Computed values

At the PET-OMat-S (machine-learned potential) level, ordered W0.5Mo0.5O3 in Pmm2 (+2.4% isotropic strain within the (001) plane) shows a volume per atom of 14.8 A^3/atom.

According to PBEsol, Ba2CuSe3 in P-6 (at 4.5 GPa) has a volume per atom of 33.3 A^3/atom.

According to PET-OMat-S (machine-learned potential), iron oxide (Fe7O8) in R-3m (-1.5% [0001] uniaxial strain) has a volume per atom of 10.9 A^3/atom.

At the PBEsol level, Ga6AsSb5 in Cm shows a volume per atom of 27.5 A^3/atom.

At the PBEsol level, magnesium nickel titanium oxide (MgNiTi2O6) in R3 (+2% isotropic strain within the (0001) plane) shows a volume per atom of 10.2 A^3/atom.

At the PBE level, sodium manganese phosphide (NaMnP) in P4/nmm shows a volume per atom of 16.6 A^3/atom.

At the MACE-MPA-0 (machine-learned potential) level, magnesium cobalt oxide (MgCo2O3) in P3m1 shows a volume per atom of 12.3 A^3/atom.

At the PET-OMat-S (machine-learned potential) level, yttrium scandium gallium nitride (YSc2Ga2N5) in R-3m shows a volume per atom of 11.5 A^3/atom.

According to SevenNet-l3i5+D3(BJ) (machine-learned potential), InS in P-6m2 has a volume per atom of 26.7 A^3/atom. Experiment gives InS (Pnnm) a volume of 23.29 Å³/atom (diffraction).

At the MACE-MPA-0 (machine-learned potential) level, Nb2TiC3 in Immm shows a volume per atom of 11.0 A^3/atom.

At the PET-OMat-S (machine-learned potential) level, Li2AuSn intermetallic in F-43m (pressurized to 4.5 GPa) shows a volume per atom of 16.3 A^3/atom. Experimentally, Li2AuSn (F-43m) at ambient pressure has a volume of 16.68 Å³/atom (diffraction).

At the PBEsol level, TiCo in P-6m2 shows a volume per atom of 13.0 A^3/atom.

According to PW91, Ir3Ti3GeSi2 in P-6 has a volume per atom of 15.0 A^3/atom.

According to PBEsol, ZrCo6SiGe5 in P-6m2 (+0.5% [1-100] uniaxial strain) has a volume per atom of 12.7 A^3/atom.

According to MACE-MPA-0 (machine-learned potential), tantalum chromium nitride (TaCr5N6) in P-6m2 (+1.5% isotropic strain within the (0001) plane) has a volume per atom of 8.9 A^3/atom.

At the WC level, FeSi-type cobalt monogermanide (pressurized to 8 GPa) shows a volume per atom of 11.6 A^3/atom.

At the PBE level, GeCuPF in P4/mmm shows a volume per atom of 15.3 A^3/atom.

At the PBEsol level, ordered PbS0.5Se0.5 in P4/mmm (-2% [001] uniaxial strain) shows a volume per atom of 26.7 A^3/atom.

According to PET-OMat-S (machine-learned potential), barium yttrium manganese oxide (BaYMn2O5) in P4/mmm (-2.4% [001] uniaxial strain) (remark: not the ground state) has a volume per atom of 13.5 A^3/atom. When unstrained BaYMn2O5 (P4/nmm) is measured, the volume is 13.08 Å³/atom (diffraction).

At the MACE-MPA-0 (machine-learned potential) level, LaHfCoAu intermetallic in Amm2 shows a volume per atom of 21.1 A^3/atom.

According to PET-MAD-S 1.6 (machine-learned potential), Hg2AsI in R3m has a volume per atom of 34.3 A^3/atom.

According to PET-OMat-S (machine-learned potential), In4PAsSb2 in Pmm2 has a volume per atom of 32.1 A^3/atom.

At the PBE level, NbP (niobium phosphide) in Fm-3m shows a volume per atom of 16.4 A^3/atom.

According to PBEsol, GeTe in P-6m2 has a volume per atom of 25.5 A^3/atom. Measurements on GeTe (Fm-3m) find a volume of 26.81 Å³/atom (diffraction).